Crystal	Space group	Case	Method	Remark	Result	experiment
tetragonal Ba2SnTiO6	P4mm	-	DFT (r2SCAN)	-	mean atomic volume 13.7 Å³ per atom	-
hexagonal MoVS4	P-6m2	at 1 GPa	vdW-DF-cx	-	density of states N(E) averaged over approximately EF ± 0.2 eV 0.337 states/eV per atom; spin polarization near EF -35.42 %; largest on-site spin moment 0.735 Bohr magnetons	-
orthorhombic FeGeSi	Cmmm	-3% biaxial strain in the (001) plane	DFT-PBEsol	-	magnetization M 0.33 Bohr magnetons per atom	-
rhombohedral In3Ga2P2As3	R3m	-	MACE-MPA-0 (machine-learned potential)	-	formation energy -0.27 eV atom⁻¹	-
WTa2N3	P-6m2	on the lattice of WMo2N3	DFT-PBE	-	density of states N(E) averaged over approximately EF ± 0.2 eV 0.333 states/eV per atom	-
monoclinic TiNbMo2	C2/m	-	PET-OMat-S (machine-learned potential)	-	mean atomic volume 16.5 Å³ per atom	-
tetragonal LaCuOSe	P4/nmm	-	revPBE	-	computed Eg^dir 1.755 eV	band gap = 2.8 eV (ZrCuSiAs type)
monoclinic In2GeSiO7	Cm	+0.75% biaxial strain in the (100) plane	DFT (r2SCAN)	-	computed Eg^dir 3.139 eV	-
monoclinic RuPt2NiSi4	Pm	-	DFT (r2SCAN)	-	mean atomic volume 14.0 Å³ per atom	-
Ag3Cu3Sn2	Pmm2	-	DFT-PBEsol	-	formation energy 0.03 eV atom⁻¹	-
wurtzite CdS	P63mc	-	DFT-PBEsol	-	effective mass of electrons 0.12 m_e	electron mass = 0.21 m_e (wurtzite, 300 K)
trigonal V6PN2	P-31m	+2.25% shear strain between [11-20] and [1-100]	DFT-PBEsol	-	nearest-neighbor distance averaged over all atoms 2.004 Å; minimum distance from N to its nearest neighbors 1.976 Å; distance from N to its farthest first-shell neighbor 1.981 Å	-
hexagonal AlCu	P63/mmc	-	DFT-PBEsol	-	formation energy -0.01 eV atom⁻¹	AlCu (η2, C2/m): formation enthalpy = -39.9 kJ/mol
tetragonal Ca2SO	P4/mmm	-	PET-MAD-S 1.6 (machine-learned potential)	-	mean atomic volume 19.0 Å³ per atom	-
monoclinic Li2H2SbCl	Pm	-	DFT-PBE	-	unit cell dimension a 4.758 Å; lattice parameter b 4.029 Å; cell length c 5.969 Å; mass per unit volume 2.513 g/cm³; nearest-neighbor distance averaged over all atoms 2.040 Å; conventional unit cell angle β 91.31 deg	-
trigonal GeNbCSn	P3m1	-	MACE-MPA-0 (machine-learned potential)	-	mean atomic volume 18.5 Å³ per atom	-
orthorhombic MgSiO3	Imm2	started as Imm2	DFT-PBEsol	without LO-TO splitting	top zone-centre optical mode 878 1/cm	MgSiO3 (R-3): highest zone-centre phonon = 802 cm⁻¹ (powder, 293 K, Raman spectroscopy)
fcc Co	-	-	DFT (r2SCAN)	-	density of states N(E) averaged over approximately EF ± 0.2 eV 0.647 states/eV per atom; mean Fermi speed 5.378 10⁵ m/s; spin polarization near EF -61.18 %; largest on-site spin moment 1.891 Bohr magnetons	Co (cubic close-packed (fcc), nanocrystalline, Fm-3m): ordered moment = 1.8 μB (film, 21.6 nm, for Co, 300 K, SQUID magnetometry)
monoclinic SiO2	C2/c	+0.8% biaxial strain in the (010) plane	AM05	-	effective mass of electrons 0.57 m_e	SiO2 (amorphous): electron mass = 0.5 m_e (film, tunnelling effective mass, thermally grown thin oxide, Fowler-Nordheim tunnelling)
NaMn2F7	Cmmm	-	DFT (r2SCAN)	-	largest on-site spin moment 3.760 Bohr magnetons	-
Fe2PdNi	P4/mmm	on the lattice of Fe2CoNi	DFT-PBEsol	-	nearest-neighbor distance averaged over all atoms 2.413 Å; average of the 14 shortest interatomic distances from the Pd site 2.654 Å	-
trigonal AlB3N4	P3m1	+1% biaxial strain in the (11-20) plane	DFT-PBE	-	out-of-plane strain ε⊥ for the (11-20) orientation -0.348 %	-
2H-WS2	P63/mmc	-	rev-vdW-DF2	-	bulk modulus B0 60 GPa	bulk modulus = 61 GPa
rhombohedral FePd	R-3m	-1% biaxial strain in the (0001) plane	DFT-PBEsol	-	mean atomic volume 13.2 Å³ per atom	-